DFT results

Cd2Si2AsP3 [No. 5] by DD-r2SCANH with spin-orbit coupling => calculated band gap 1.98 eV
CuInSnS4 [No. 82] by DD-r2SCANH with spin-orbit coupling => calculated band gap 1.90 eV; vs expt.: CuInSnS4 (I-4): band gap = 1.4 eV (nanostructure, UV-vis absorption)
indium monoxide [No. 139] by HSE => calculated band gap 1.64 eV
Ba2Sc2O5 [No. 46] by HSE => calculated band gap 4.31 eV
Tl2PbZrSe4 [No. 15] by G0W0 with spin-orbit coupling => calculated band gap 1.15 eV
Bi2SnTe4 [No. 166] by HSE (remark: without spin-orbit coupling) => calculated band gap 0.80 eV
Mg3BeSe4 [No. 121] by HSE => calculated band gap 3.79 eV
Sr2SeBr2 [P-3m1] by HSE06+D3 => calculated band gap 4.31 eV
NdMnO4 [P21/c] by r²SCAN (remark: 4f levels left out) => calculated band gap 1.38 eV
Ta4NbGe3 [I4/mcm] by r²SCAN => calculated band gap 0.00 eV
Y4CoGa3 [No. 25] by r²SCAN => calculated band gap 0.00 eV
Sc11Ga20ReO48 [F222] by HSE => calculated band gap 2.38 eV